AgCdScI6 in P312, #149
functional: DD-r2SCANH with spin-orbit coupling
calculated bandgap energy: 2.17 eV

tetragonal SiS2 in I-42d, start: r²SCAN
functional: GW (G₀W₀@r2SCAN)
calculated bandgap energy: 4.67 eV

Be(CN)2 in P-43m, #215
functional: HSE06
calculated bandgap energy: 7.83 eV

TlTcO4 in Pnma
functional: HSE06
calculated bandgap energy: 3.31 eV

KNa2BAs2 in I4/mmm
functional: HSE06
calculated bandgap energy: 2.11 eV

NaTiVO5 in Cc, #9
functional: HSE06
calculated bandgap energy: 4.06 eV

Rb2TaO3(OH) in Cm, #8
functional: DD-r2SCANH with spin-orbit coupling
calculated bandgap energy: 5.18 eV

wolframite-type InVO4 in P2/c, #13
functional: HSE06
calculated bandgap energy: 3.04 eV

Ba(IO3)2 in Cm, #8
functional: HSE06
calculated bandgap energy: 4.27 eV

SrTi2SnO6 in R3m, #160
functional: r2SCAN
calculated bandgap energy: 1.80 eV

BaBiO2I in I4mm, #107
functional: HSE06
calculated bandgap energy: 2.90 eV

Rb2CaSnO4 in P2/m
functional: HSE06
calculated bandgap energy: 3.57 eV

Sr2(CO3)(SeO3) in Pm
functional: HSE06
calculated bandgap energy: 5.83 eV

tetragonal Cu2HgI4
functional: HSE06
calculated bandgap energy: 1.95 eV
experimental value: Cu2HgI4 (I-42m): band gap 1.96 eV (film, optical measurement)

Sc2Au in Pnma, #62
functional: PBEsol
calculated bandgap energy: 0.00 eV

SrSn3S4 in R3m, #160
functional: r2SCAN
calculated bandgap energy: 1.08 eV

YPt2B in P6222, #180
functional: r2SCAN
calculated bandgap energy: 0.00 eV

KBi2NbO6 in P-3, #147
functional: HSE06
calculated bandgap energy: 3.80 eV

TlSbS2 in R-3m
functional: optB86b-vdW
calculated bandgap energy: 0.08 eV
experimental value: TlSbS2 (P-1): band gap 1.42 eV (thermal gap, conductivity vs temperature)

NdTiNbO6 in P21/c
functional: HSE06
remark: 4f levels left out
calculated bandgap energy: 4.38 eV

Sr2BiTaO6 in P21/c
functional: DD-RSH-CAM with spin-orbit coupling
calculated bandgap energy: 3.60 eV

PtO2 in R-3m, #166
functional: r2SCAN+rVV10
calculated bandgap energy: 1.59 eV
experimental value: PtO2 (P-3m1): band gap 1.8 eV (nanostructure, quoted from Jin et al.)

SnSiO4 in P2/c, #13
functional: HSE06
calculated bandgap energy: 4.61 eV

NaLi2As in I-4m2, #119
functional: HSE06
calculated bandgap energy: 1.72 eV

LiMnSb in F-43m
functional: HSE06
calculated bandgap energy: 1.47 eV

LiCu5Be(BF4)F12 in P-1, #2
functional: r2SCAN+rVV10
calculated bandgap energy: 1.23 eV

SrSbBr2F5 in P-1
functional: HSE06
calculated bandgap energy: 2.47 eV

Ta2Ni3S8 in Pbam, #55
functional: HSE06
calculated bandgap energy: 1.09 eV

PtHf2Se4S2 in P3m1, #156
functional: r2SCAN+D4
calculated bandgap energy: 0.69 eV

InGeTe3 in P-31m
functional: HSE06
calculated bandgap energy: 1.05 eV

Ca2BiAlO6 in R-3, #148
functional: HSE06
calculated bandgap energy: 3.26 eV

spinel-type HgAl2Se4
functional: DD-r2SCANH with spin-orbit coupling
calculated bandgap energy: 1.47 eV